DFT results

Formula & Space group & System & Theory & Remark & Result & lab value \\
\hline
BiLa$_{2}$O$_{6}$Ti & P4/mmm, #123 & - & DFT-PBEsol & - & volume per atom 14.6 Å3/atom & - \\
As$_{2}$Ni$_{4}$Ti & P4$_{2}$/mnm, #136 & -1.5% uniaxial strain along [110] & DFT-PBE & - & volume per atom 13.0 Å3/atom & - \\
EuGe2-type calcium disilicide & - & - & DFT-PBEsol & - & D(E) averaged from about 0.2 eV below to about 0.2 eV above E$_{F}$ 0.203 states/eV per atom & - \\
Co$_{3}$GeNb$_{3}$Si$_{2}$ & P-6, #174 & - & DFT-r2SCAN & - & net magnetic moment μ 0.23 μB/atom & - \\
Fe$_{2}$Mn & P-3m1, #164 & - & DFT (LDA) & - & Debye temperature from elastic constants 674.4 K & - \\
wurtzite magnesia & - & - & DFT-PBE & - & direction-averaged optical dielectric constant 3.008 & MgO (phase not stated): electronic permittivity 2.95 (optical frequencies) \\
ordered Si$_{0.125}$Ge$_{0.875}$ & Cm, #8 & at 2 GPa & DFT-PBE & - & D(E) averaged from about 0.2 eV below to about 0.2 eV above E$_{F}$ 0.022 states/eV per atom & - \\
ZnS (zinc(II) sulfide) & P6$_{3}$mc, #186 & -0.8% biaxial strain in the (0001) plane & PET-MAD-S 1.6+D3(BJ) (machine-learned potential) & - & volume per atom 19.1 Å3/atom & unstrained ZnS (16-layer polytype, P63mc): volume 19.78 Å³/atom (diffraction) \\
NiZr$_{2}$ & I4/mcm, #140 & -2.4% biaxial strain in the (001) plane & EAM (force field) & - & energy difference ΔE with respect to the unstrained lattice 10.09 meV/atom; mean in-plane stress (negative in compression) -3.926 GPa & - \\
O$_{8}$ScSi$_{2}$Ta & I-4m2, #119 & - & MACE-MPA-0+D3(BJ) (machine-learned potential) & - & volume per atom 10.6 Å3/atom & - \\
tetragonal ruthenium sesquisilicide & P-4c2, #116 & - & DFT-PBEsol & - & volume per atom 13.6 Å3/atom & volume 13.47 Å³/atom (diffraction) \\
cubic strontium titanium oxide & - & +1.5% biaxial strain in the (111) plane & PBE0 & - & computed smallest valence-to-conduction band gap at the same k-point 4.245 eV & unstrained SrTiO3 (cubic perovskite, Pm-3m): smallest direct gap 3.75 eV \\
HfVO4 & P21/c & +1.6% uniaxial strain along [010], other dimensions held & DFT-PBEsol & - & D(E) averaged from about 0.4 eV below to about 0.4 eV above E$_{F}$ 0.425 states/eV per atom; largest atomic spin magnetic moment 0.991 μB; uniaxial stress σ (positive in tension) 4.732 GPa & - \\
kieserite-type H$_{2}$MgO$_{5}$Se & - & -1.5% uniaxial strain along [010] & DFT-PBE & - & energy difference ΔE with respect to the unstrained lattice 0.545 meV/atom; uniaxial stress σ (positive in tension) -0.847 GPa & - \\
AlCo$_{4}$Ge$_{3}$ & R3, #146 & - & DFT-PBEsol & - & mass per unit volume 8.453 g cm⁻³; mean nearest-neighbor separation 2.350 angstrom; unit cell dimension a 6.404 angstrom; c 7.975 angstrom; avg. NN distance at the Al site (13 neighbors) 2.613 angstrom & - \\
CoGe$_{4}$Ni$_{2}$Ru & Pm, #6 & - & MACE-MPA-0 (machine-learned potential) & - & bulk elastic modulus 138 GPa & - \\
AsBiF$_{2}$N$_{2}$ & C2/c, #15 & +3% shear strain between [001] and [010] & PBE0@PBE & doubtful: the k-points may have missed a band edge, or a crossing of bands & computed E$_{gap}$ 3.83 eV & - \\
AlIrRuTi & P4mm, #99 & - & PET-OMat-S (machine-learned potential) & - & elastic stiffness coefficient c$_{44}$ 108.3 GPa; isotropic Poisson ratio (VRH) 0.283; isotropic aggregate V$_{P}$ 5.772 km/s; polycrystalline transverse sound velocity 3.176 km/s; Debye temperature from elastic constants 435.0 K & - \\
AuBiCl$_{4}$ & C2/m, #12 & - & PBE+D3(BJ) & - & avg. NN distance at the Bi site (6 neighbors) 2.742 angstrom & - \\
AuCu3-type Sn$_{3}$Th & - & -3% biaxial strain in the (001) plane & DFT-r2SCAN & doubtful & D(E) averaged from about 0.2 eV below to about 0.2 eV above E$_{F}$ 0.632 states/eV per atom; mean Fermi velocity ⟨v$_{F}$⟩ 6.411 10⁵ m/s; energy difference ΔE with respect to the unstrained lattice 9.690 meV/atom & - \\
tellurium-I & - & - & PBE+D3(BJ) & - & volume per atom 32.1 Å3/atom & volume 33.77 Å³/atom (diffraction) \\
InLi$_{2}$Pt & F-43m, #216 & - & DFT-PBE & - & ΔH$_{f}$ -0.57 eV per atom & - \\
21R-silicon carbide & - & +1% biaxial strain in the (11-20) plane & GFN1-xTB (tight binding) & - & volume per atom 11.5 Å3/atom & unstrained SiC (P3m1): volume 10.35 Å³/atom (diffraction) \\
Co4GeSi3 & R3 & -3.6% biaxial strain in the (10-10) plane, other dimensions held & MACE-MPA-0 (machine-learned potential) & - & energy difference ΔE with respect to the unstrained lattice 57.99 meV/atom; mean in-plane stress (negative in compression) -25.63 GPa & - \\
ordered Mg$_{0.25}$Zn$_{0.75}$O & Cm, #8 & - & HSE06@PBE & - & computed smallest valence-to-conduction band gap at the same k-point 3.115 eV & Mg0.25Zn0.75O (alloy, P63mc): band gap 3.83 eV (film, optical absorption) \\
Br$_{5}$Cd$_{2}$ClFe & P3m1, #156 & on the lattice of Mg2FeClBr5 & DFT (LDA) & - & D(E) averaged from about 0.2 eV below to about 0.2 eV above E$_{F}$ 0.432 states/eV per atom; spin polarisation of the electronic states near the Fermi level -100 %; largest atomic spin magnetic moment 3.478 μB & - \\
Sr2CdWO6 & Imm2 & - & DFT (LDA) & doubtful: it includes the strain energy of another functional's geometry & energy per atom referenced to the I4/m structure 64.52 meV/atom & - \\
MoSeTe & P-6m2, #187 & -0.75% biaxial strain in the (0001) plane & PBE+D3(BJ) & - & minimum optical phonon frequency ω$_{min}$ at the Γ point (imaginary modes negative) 32.08 1/cm & - \\
ordered Ta$_{0.5}$Nb$_{0.5}$MoP$_{2}$ & Amm2, #38 & - & DFT-r2SCAN & - & ΔH$_{f}$ -0.85 eV per atom & - \\
AsBiLi$_{6}$ & P4/mmm, #123 & - & DFT-PBEsol & - & bulk elastic modulus 35 GPa & - \\
Sn & Pm-3m & - & DFT-PBE & - & mean nearest-neighbor separation 3.081 angstrom; unit cell dimension a 3.081 angstrom; avg. NN distance at the Sn site (3 neighbors) 3.081 angstrom & - \\
ordered W$_{0.5}$Mo$_{0.5}$ & Cmmm, #65 & - & DFT-PBEsol & doubtful & mean Fermi velocity ⟨v$_{F}$⟩ 7.940 10⁵ m/s & - \\